formula	symmetry	method	remark	result	observed
Ca2Sb2O7	Fd-3m	HSE06	-	κ_lat (a axis, 300 K, HSE06 BTE) 11.04 W m⁻¹ K⁻¹; κ_lat along the b axis at 300 K from the phonon Boltzmann equation in HSE06 11.04 W m⁻¹ K⁻¹; lattice part of the thermal conductivity parallel to c at 300 K (Boltzmann transport theory, HSE06 hybrid DFT) 11.04 W m⁻¹ K⁻¹; cutoff MFP giving half of the total lattice thermal conductivity at 300 K by the BTE with the HSE06 hybrid functional 65.6 nm; average lattice thermal conductivity without isotope scattering at 300 K from the Boltzmann transport equation using HSE06 11.16 W m⁻¹ K⁻¹; four-phonon scattering fraction for heat-carrying phonons at 300 K (BTE, HSE06) 6.3 %	-
kappa-Al2O3	-	HSE06	-	κ_lat (a axis, 300 K, HSE06 BTE) 10.20 W m⁻¹ K⁻¹; κ_lat along the b axis at 300 K from the phonon Boltzmann equation in HSE06 7.82 W m⁻¹ K⁻¹; lattice part of the thermal conductivity parallel to c at 300 K (Boltzmann transport theory, HSE06 hybrid DFT) 7.59 W m⁻¹ K⁻¹; cutoff MFP giving half of the total lattice thermal conductivity at 300 K by the BTE with the HSE06 hybrid functional 33.7 nm; average lattice thermal conductivity without isotope scattering at 300 K from the Boltzmann transport equation using HSE06 8.60 W m⁻¹ K⁻¹; four-phonon scattering fraction for heat-carrying phonons at 300 K (BTE, HSE06) 10.9 %	Al2O3 (corundum, R-3c): thermal conductivity = 0.3 W/(cm K) (in the basal plane, 298 K), thermal conductivity = 0.33 W/(cm K), or 33 W/(m K) (along c, 298 K)
scheelite-type CaSeO4	-	HSE06	-	κ_lat (a axis, 300 K, HSE06 BTE) 3.64 W m⁻¹ K⁻¹; κ_lat along the b axis at 300 K from the phonon Boltzmann equation in HSE06 3.64 W m⁻¹ K⁻¹; lattice part of the thermal conductivity parallel to c at 300 K (Boltzmann transport theory, HSE06 hybrid DFT) 2.50 W m⁻¹ K⁻¹; cutoff MFP giving half of the total lattice thermal conductivity at 300 K by the BTE with the HSE06 hybrid functional 8.6 nm; average lattice thermal conductivity without isotope scattering at 300 K from the Boltzmann transport equation using HSE06 3.30 W m⁻¹ K⁻¹; four-phonon scattering fraction for heat-carrying phonons at 300 K (BTE, HSE06) 6.7 %	-
TbAgO2	R-3m	HSE06	-	κ_lat (a axis, 300 K, HSE06 BTE) 15.10 W m⁻¹ K⁻¹; κ_lat along the b axis at 300 K from the phonon Boltzmann equation in HSE06 15.10 W m⁻¹ K⁻¹; lattice part of the thermal conductivity parallel to c at 300 K (Boltzmann transport theory, HSE06 hybrid DFT) 22.12 W m⁻¹ K⁻¹; cutoff MFP giving half of the total lattice thermal conductivity at 300 K by the BTE with the HSE06 hybrid functional 131.6 nm; average lattice thermal conductivity without isotope scattering at 300 K from the Boltzmann transport equation using HSE06 17.58 W m⁻¹ K⁻¹; four-phonon scattering fraction for heat-carrying phonons at 300 K (BTE, HSE06) 18.4 %	-
orthorhombic Rb2PdP2	Cmcm	HSE06	-	κ_lat (a axis, 300 K, HSE06 BTE) 0.73 W m⁻¹ K⁻¹; κ_lat along the b axis at 300 K from the phonon Boltzmann equation in HSE06 0.56 W m⁻¹ K⁻¹; lattice part of the thermal conductivity parallel to c at 300 K (Boltzmann transport theory, HSE06 hybrid DFT) 1.22 W m⁻¹ K⁻¹; cutoff MFP giving half of the total lattice thermal conductivity at 300 K by the BTE with the HSE06 hybrid functional 5.0 nm; average lattice thermal conductivity without isotope scattering at 300 K from the Boltzmann transport equation using HSE06 0.84 W m⁻¹ K⁻¹; four-phonon scattering fraction for heat-carrying phonons at 300 K (BTE, HSE06) 21.7 %	-
chalcopyrite LiGaTe2	I-42d	HSE06	-	κ_lat (a axis, 300 K, HSE06 BTE) 5.95 W m⁻¹ K⁻¹; κ_lat along the b axis at 300 K from the phonon Boltzmann equation in HSE06 5.95 W m⁻¹ K⁻¹; lattice part of the thermal conductivity parallel to c at 300 K (Boltzmann transport theory, HSE06 hybrid DFT) 8.44 W m⁻¹ K⁻¹; cutoff MFP giving half of the total lattice thermal conductivity at 300 K by the BTE with the HSE06 hybrid functional 137.6 nm; average lattice thermal conductivity without isotope scattering at 300 K from the Boltzmann transport equation using HSE06 7.00 W m⁻¹ K⁻¹; four-phonon scattering fraction for heat-carrying phonons at 300 K (BTE, HSE06) 18.8 %	-
orthorhombic RuGa2	Fddd	HSE06	-	κ_lat (a axis, 300 K, HSE06 BTE) 6.50 W m⁻¹ K⁻¹; κ_lat along the b axis at 300 K from the phonon Boltzmann equation in HSE06 6.31 W m⁻¹ K⁻¹; lattice part of the thermal conductivity parallel to c at 300 K (Boltzmann transport theory, HSE06 hybrid DFT) 10.81 W m⁻¹ K⁻¹; cutoff MFP giving half of the total lattice thermal conductivity at 300 K by the BTE with the HSE06 hybrid functional 19.3 nm; average lattice thermal conductivity without isotope scattering at 300 K from the Boltzmann transport equation using HSE06 8.10 W m⁻¹ K⁻¹; four-phonon scattering fraction for heat-carrying phonons at 300 K (BTE, HSE06) 7.1 %	thermal conductivity = 7 W/(m K) (polycrystal, 95% dense, 295 K, laser flash)
monoclinic FeO	C2/c	HSE06	without scattering by spins	κ_lat (a axis, 300 K, HSE06 BTE) 8.09 W m⁻¹ K⁻¹; κ_lat along the b axis at 300 K from the phonon Boltzmann equation in HSE06 8.96 W m⁻¹ K⁻¹; lattice part of the thermal conductivity parallel to c at 300 K (Boltzmann transport theory, HSE06 hybrid DFT) 6.37 W m⁻¹ K⁻¹; average lattice thermal conductivity without isotope scattering at 300 K from the Boltzmann transport equation using HSE06 8.17 W m⁻¹ K⁻¹; κL along the highest-κL direction (BTE, HSE06, 300 K) 9.40 W m⁻¹ K⁻¹	FeO (Fm-3m): thermal conductivity = 2.3 W/(m K) (polycrystal, 298 K, laser flash)
trigonal MgBe2P2	P-3m1	HSE06	-	κ_lat (a axis, 300 K, HSE06 BTE) 15.56 W m⁻¹ K⁻¹; κ_lat along the b axis at 300 K from the phonon Boltzmann equation in HSE06 15.56 W m⁻¹ K⁻¹; lattice part of the thermal conductivity parallel to c at 300 K (Boltzmann transport theory, HSE06 hybrid DFT) 10.95 W m⁻¹ K⁻¹; cutoff MFP giving half of the total lattice thermal conductivity at 300 K by the BTE with the HSE06 hybrid functional 17.8 nm; average lattice thermal conductivity without isotope scattering at 300 K from the Boltzmann transport equation using HSE06 14.43 W m⁻¹ K⁻¹; four-phonon scattering fraction for heat-carrying phonons at 300 K (BTE, HSE06) 11.5 %	-
tetragonal BaTa4O6	P4/mmm	HSE06	without scattering by electrons; metallic, and in good metals electrons carry most of the heat; the lattice part leaves out scattering by electrons, so may be too high	κ_lat (a axis, 300 K, HSE06 BTE) 16.51 W m⁻¹ K⁻¹; κ_lat along the b axis at 300 K from the phonon Boltzmann equation in HSE06 16.51 W m⁻¹ K⁻¹; lattice part of the thermal conductivity parallel to c at 300 K (Boltzmann transport theory, HSE06 hybrid DFT) 7.62 W m⁻¹ K⁻¹; average lattice thermal conductivity without isotope scattering at 300 K from the Boltzmann transport equation using HSE06 13.63 W m⁻¹ K⁻¹; κL along the highest-κL direction (BTE, HSE06, 300 K) 16.51 W m⁻¹ K⁻¹	-
cubic NiO	Fm-3m	HSE06	without scattering by spins	κ_lat (a axis, 300 K, HSE06 BTE) 39.92 W m⁻¹ K⁻¹; κ_lat along the b axis at 300 K from the phonon Boltzmann equation in HSE06 39.92 W m⁻¹ K⁻¹; lattice part of the thermal conductivity parallel to c at 300 K (Boltzmann transport theory, HSE06 hybrid DFT) 39.92 W m⁻¹ K⁻¹; average lattice thermal conductivity without isotope scattering at 300 K from the Boltzmann transport equation using HSE06 41.33 W m⁻¹ K⁻¹; HSE06 lattice thermal conductivity along the most conductive direction at 300 K 39.92 W m⁻¹ K⁻¹	thermal conductivity = 30 W/(m K) (300 K), thermal conductivity = 0.4 W/(cm K) (273 K)
orthorhombic ZnSO4	Cmcm	HSE06	-	κ_lat (a axis, 300 K, HSE06 BTE) 2.19 W m⁻¹ K⁻¹; κ_lat along the b axis at 300 K from the phonon Boltzmann equation in HSE06 1.80 W m⁻¹ K⁻¹; lattice part of the thermal conductivity parallel to c at 300 K (Boltzmann transport theory, HSE06 hybrid DFT) 1.57 W m⁻¹ K⁻¹; cutoff MFP giving half of the total lattice thermal conductivity at 300 K by the BTE with the HSE06 hybrid functional 3.9 nm; average lattice thermal conductivity without isotope scattering at 300 K from the Boltzmann transport equation using HSE06 1.87 W m⁻¹ K⁻¹; four-phonon scattering fraction for heat-carrying phonons at 300 K (BTE, HSE06) 21.1 %	-
PbFCl-type LaSF	-	HSE06	-	κ_lat (a axis, 300 K, HSE06 BTE) 4.18 W m⁻¹ K⁻¹; κ_lat along the b axis at 300 K from the phonon Boltzmann equation in HSE06 4.18 W m⁻¹ K⁻¹; lattice part of the thermal conductivity parallel to c at 300 K (Boltzmann transport theory, HSE06 hybrid DFT) 3.94 W m⁻¹ K⁻¹; cutoff MFP giving half of the total lattice thermal conductivity at 300 K by the BTE with the HSE06 hybrid functional 15.8 nm; average lattice thermal conductivity without isotope scattering at 300 K from the Boltzmann transport equation using HSE06 4.11 W m⁻¹ K⁻¹; four-phonon scattering fraction for heat-carrying phonons at 300 K (BTE, HSE06) 5.7 %	-
Zr3PdC	Cmcm	HSE06	without scattering by electrons; metallic, and in good metals electrons carry most of the heat; the lattice part leaves out scattering by electrons, so may be too high	κ_lat (a axis, 300 K, HSE06 BTE) 10.25 W m⁻¹ K⁻¹; κ_lat along the b axis at 300 K from the phonon Boltzmann equation in HSE06 4.36 W m⁻¹ K⁻¹; lattice part of the thermal conductivity parallel to c at 300 K (Boltzmann transport theory, HSE06 hybrid DFT) 7.80 W m⁻¹ K⁻¹; average lattice thermal conductivity without isotope scattering at 300 K from the Boltzmann transport equation using HSE06 8.12 W m⁻¹ K⁻¹; κL along the highest-κL direction (BTE, HSE06, 300 K) 10.25 W m⁻¹ K⁻¹	-
Na3TlFe2O6	C2/m	HSE06	without scattering by spins	κ_lat (a axis, 300 K, HSE06 BTE) 3.96 W m⁻¹ K⁻¹; κ_lat along the b axis at 300 K from the phonon Boltzmann equation in HSE06 3.76 W m⁻¹ K⁻¹; lattice part of the thermal conductivity parallel to c at 300 K (Boltzmann transport theory, HSE06 hybrid DFT) 2.96 W m⁻¹ K⁻¹; average lattice thermal conductivity without isotope scattering at 300 K from the Boltzmann transport equation using HSE06 3.51 W m⁻¹ K⁻¹; κL along the highest-κL direction (BTE, HSE06, 300 K) 3.96 W m⁻¹ K⁻¹	-
M'-GdTaO4	-	HSE06	without scattering by spins	κ_lat (a axis, 300 K, HSE06 BTE) 7.12 W m⁻¹ K⁻¹; κ_lat along the b axis at 300 K from the phonon Boltzmann equation in HSE06 4.34 W m⁻¹ K⁻¹; lattice part of the thermal conductivity parallel to c at 300 K (Boltzmann transport theory, HSE06 hybrid DFT) 7.16 W m⁻¹ K⁻¹; average lattice thermal conductivity without isotope scattering at 300 K from the Boltzmann transport equation using HSE06 6.28 W m⁻¹ K⁻¹; κL along the highest-κL direction (BTE, HSE06, 300 K) 7.84 W m⁻¹ K⁻¹	-
orthorhombic Sr7Pb3N2	Cmmm	HSE06	without scattering by electrons; metallic, and in good metals electrons carry most of the heat; the lattice part leaves out scattering by electrons, so may be too high	κ_lat (a axis, 300 K, HSE06 BTE) 2.06 W m⁻¹ K⁻¹; κ_lat along the b axis at 300 K from the phonon Boltzmann equation in HSE06 0.95 W m⁻¹ K⁻¹; lattice part of the thermal conductivity parallel to c at 300 K (Boltzmann transport theory, HSE06 hybrid DFT) 1.77 W m⁻¹ K⁻¹; average lattice thermal conductivity without isotope scattering at 300 K from the Boltzmann transport equation using HSE06 1.59 W m⁻¹ K⁻¹; κL along the highest-κL direction (BTE, HSE06, 300 K) 2.06 W m⁻¹ K⁻¹	-
tetragonal Ag3Hg2In3Te8	P-4	HSE06	-	κ_lat (a axis, 300 K, HSE06 BTE) 1.30 W m⁻¹ K⁻¹; κ_lat along the b axis at 300 K from the phonon Boltzmann equation in HSE06 1.30 W m⁻¹ K⁻¹; lattice part of the thermal conductivity parallel to c at 300 K (Boltzmann transport theory, HSE06 hybrid DFT) 1.15 W m⁻¹ K⁻¹; cutoff MFP giving half of the total lattice thermal conductivity at 300 K by the BTE with the HSE06 hybrid functional 109.5 nm; average lattice thermal conductivity without isotope scattering at 300 K from the Boltzmann transport equation using HSE06 1.25 W m⁻¹ K⁻¹; four-phonon scattering fraction for heat-carrying phonons at 300 K (BTE, HSE06) 27.0 %	-
TlPt2Se3	P-3m1	HSE06	-	κ_lat (a axis, 300 K, HSE06 BTE) 3.26 W m⁻¹ K⁻¹; κ_lat along the b axis at 300 K from the phonon Boltzmann equation in HSE06 3.26 W m⁻¹ K⁻¹; lattice part of the thermal conductivity parallel to c at 300 K (Boltzmann transport theory, HSE06 hybrid DFT) 0.24 W m⁻¹ K⁻¹; cutoff MFP giving half of the total lattice thermal conductivity at 300 K by the BTE with the HSE06 hybrid functional 22.0 nm; average lattice thermal conductivity without isotope scattering at 300 K from the Boltzmann transport equation using HSE06 2.37 W m⁻¹ K⁻¹; four-phonon scattering fraction for heat-carrying phonons at 300 K (BTE, HSE06) 13.6 %	-
Cu2Al2Se3S	C2	HSE06	-	κ_lat (a axis, 300 K, HSE06 BTE) 5.49 W m⁻¹ K⁻¹; κ_lat along the b axis at 300 K from the phonon Boltzmann equation in HSE06 5.45 W m⁻¹ K⁻¹; lattice part of the thermal conductivity parallel to c at 300 K (Boltzmann transport theory, HSE06 hybrid DFT) 5.35 W m⁻¹ K⁻¹; cutoff MFP giving half of the total lattice thermal conductivity at 300 K by the BTE with the HSE06 hybrid functional 145.7 nm; average lattice thermal conductivity without isotope scattering at 300 K from the Boltzmann transport equation using HSE06 5.53 W m⁻¹ K⁻¹; four-phonon scattering fraction for heat-carrying phonons at 300 K (BTE, HSE06) 14.0 %	-
tetragonal Ag2HgGeTe4	I-4	HSE06	-	κ_lat (a axis, 300 K, HSE06 BTE) 0.80 W m⁻¹ K⁻¹; κ_lat along the b axis at 300 K from the phonon Boltzmann equation in HSE06 0.80 W m⁻¹ K⁻¹; lattice part of the thermal conductivity parallel to c at 300 K (Boltzmann transport theory, HSE06 hybrid DFT) 0.77 W m⁻¹ K⁻¹; cutoff MFP giving half of the total lattice thermal conductivity at 300 K by the BTE with the HSE06 hybrid functional 55.4 nm; average lattice thermal conductivity without isotope scattering at 300 K from the Boltzmann transport equation using HSE06 0.79 W m⁻¹ K⁻¹; four-phonon scattering fraction for heat-carrying phonons at 300 K (BTE, HSE06) 27.0 %	-